Compound	Space group	Case	lab value	Method	Calculated band gap E$_g$ [eV]
ordered Sn$_{0.125}$Si$_{0.375}$Ge$_{0.5}$	Amm2	(001)-plane biaxial strain: +2.4%, cell clamped out of plane	-	HSE06	0.5
ScN	P6$_3$/mmc	[0001]–[1-100] shear strain: +2.25%	unstrained ScN (rock salt, Fm-3m): band gap 1.2 eV (ARPES)	vdW-DF-cx	0.4
IrAl$_5$	R-3c	-	-	PBEsol	0.0
GeSb$_2$S$_4$	-	ultrathin sheet	-	PBE0@PBE	1.1
GeO$_2$	P-3m1	-	GeO2 (rutile, P42/mnm): band gap 4.68 eV (10 K, optical absorption)	PBE+D3(BJ)	3.1
NASICON-type RbSn$_2$P$_3$O$_{12}$	-	uniaxial [0001] strain of -0.8%	-	LDA	3.6
SrEuAl$_8$	Cmmm	(001)-plane biaxial strain: -4.5%, cell clamped out of plane	-	PBE	0.0
CoPdGe$_2$	Pmn2$_1$	uniaxial [100] strain of -1.5%	-	PBE	0.0